{"compound": "PbI2 (001) surface", "space_group": "P4_2/mnm, #136", "system": "11.8 Å film", "method": "PBE", "E_vac − E_CBM [eV]": 4.01}
{"compound": "rutile GeO2 (001) surface", "space_group": "P4_2/mnm, #136", "system": "7.2 Å film", "method": "revTPSS", "E_vac − E_CBM [eV]": 6.12}
{"compound": "Si3N4", "system": "thin film exposing the (0001) face, about 7 Å thick, with Sb for the outermost N", "method": "r2SCAN", "E_vac − E_CBM [eV]": 3.66}
{"compound": "ferroelectric NbLiO3 (11-20) surface", "space_group": "R3c, #161", "system": "5.1 Å film", "measured": "NbLiO3 (R3c): electron affinity 1.5 eV", "method": "PBE", "E_vac − E_CBM [eV]": 2.72}
{"compound": "GeSiO4", "space_group": "P21", "system": "(001) surface, 14.1 Å film", "method": "HSE06@PBE", "E_vac − E_CBM [eV]": 4.68}
{"compound": "GaN (10-10) surface", "system": "8.3 Å film", "measured": "electron affinity 4.06 eV ((10-10) face, scanning tunnelling spectroscopy in vacuum)", "method": "vdW-DF2", "E_vac − E_CBM [eV]": 4.30}
{"compound": "Sn2CdBeP4 (100) surface", "space_group": "I-4, #82", "system": "11.3 Å film", "method": "r2SCAN", "E_vac − E_CBM [eV]": 3.96}
{"compound": "cubic BAs", "space_group": "F-43m", "system": "(110) surface, 16.9 Å film", "method": "HSE06@PBE", "E_vac − E_CBM [eV]": 4.37}
{"compound": "BiCsF6 (11-20) surface", "space_group": "R-3, #148", "system": "4.0 Å film", "method": "PBEsol", "E_vac − E_CBM [eV]": 5.84}
{"compound": "wurtzite GeC (10-10) surface", "system": "5.6 Å film, hydrogen-capped", "method": "PBEsol", "E_vac − E_CBM [eV]": 1.66}
{"compound": "ordered PbSe0.25S0.75", "system": "2D slab", "method": "HSE06@PBE", "E_vac − E_CBM [eV]": 2.62}
{"compound": "BAlAsSb", "space_group": "P3m1", "system": "(11-20) surface, 5.6 Å film", "method": "PBEsol", "E_vac − E_CBM [eV]": 4.06}
{"compound": "zinc-blende ScN (110) surface", "system": "6.8 Å film", "method": "PBEsol", "E_vac − E_CBM [eV]": 2.06}
{"compound": "Cd5STe4", "space_group": "R3m", "system": "(11-20) surface, 9.2 Å film", "method": "PBE", "E_vac − E_CBM [eV]": 4.07}
{"compound": "orthorhombic GeS", "system": "2D slab, 2 layers", "measured": "GeS (Pnma): electron affinity 4.11 eV (photoemission ionisation energy minus band gap)", "method": "HSE06@PBE", "E_vac − E_CBM [eV]": 3.21}
{"compound": "BiSbSeTe2", "system": "neutral Sb on the Bi site in a sheet, 35-atom cell", "method": "WC", "E_vac − E_CBM [eV]": 4.62}